Calculated properties

- In3PS3 (space group Pmn2_1), (001) slab: r2SCAN+rVV10 surface energy 0.65 J/m2
- Mn5As4 (space group Cmc2_1): r2SCAN meta-GGA shear modulus 36 GPa, Young's modulus 93 GPa
- perovskite CdVO3 (space group Pnma): r2SCAN+U energy of formation -2.02 eV/atom
- K3Zn2F7 (space group I4/mmm): r2SCAN+rVV10 volume 14.2 Å³/atom; vs experiment: volume 14.60 Å³/atom (diffraction)
- ordered Ni3Ge0.5Si0.5 (space group P4/mmm): r2SCAN meta-GGA density 8.78 g/cm³, energy above competing phases 0 meV/atom, cohesive energy 4.90 eV/atom, states at Fermi level 0.52 per eV per atom
- Sc4AgZn3 (space group P4/mmm), neutral scandium vacancy, Sc-rich: r2SCAN meta-GGA defect formation energy 2.20 eV
- MoPt2-type VPt2, (015) slab: r2SCAN meta-GGA work function 4.93 eV
- ZnNi9O10 (space group P-1): r2SCAN+U+rVV10 density 6.86 g/cm³, energy above competing phases 10 meV/atom
- BaHgO2 (space group R-3m): HSE06 hybrid DFT calculated least direct gap 4.01 eV, calculated band gap with spin-orbit coupling 3.94 eV
- TbBiO2Cl2 (space group P4/nmm), (001) slab: r2SCAN+rVV10 (remark: 4f levels left out) ionization energy 7.78 eV
- Ni5B2 (space group C2/c), sulfur in an interstitial position: r2SCAN meta-GGA change of the cell's net moment with one S atom added 0.00 μB
- CeGa2Al2 (space group I4/mmm), (112) slab: r2SCAN meta-GGA surface energy 0.82 J/m2
- CuInTe2 (space group I-42d): r2SCAN+rVV10, from the elastic constants longitudinal sound speed of a polycrystal 3.66 km/s, shear sound speed of a polycrystal 1.89 km/s, Debye temperature from the elastic constants 201 K; vs experiment: longitudinal speed of sound 3.52 km/s (at room temperature, by ultrasonic pulse-echo, on a polycrystal), transverse speed of sound 1.853 km/s (polycrystal, 295 K, ultrasonic pulse-echo), Debye temperature 191.4 K (T to 0 K limit)
- Pm3Au5 (space group Cmcm): r2SCAN meta-GGA energy of formation -0.85 eV/atom
- Hf2ZrP (space group P4_2/n): r2SCAN meta-GGA bulk modulus 141 GPa
- alpha-GaN: HSE06 with spin-orbit coupling where it matters, over all directions mean electron mass 0.21 m_e; vs experiment: electron mass 0.2 m_e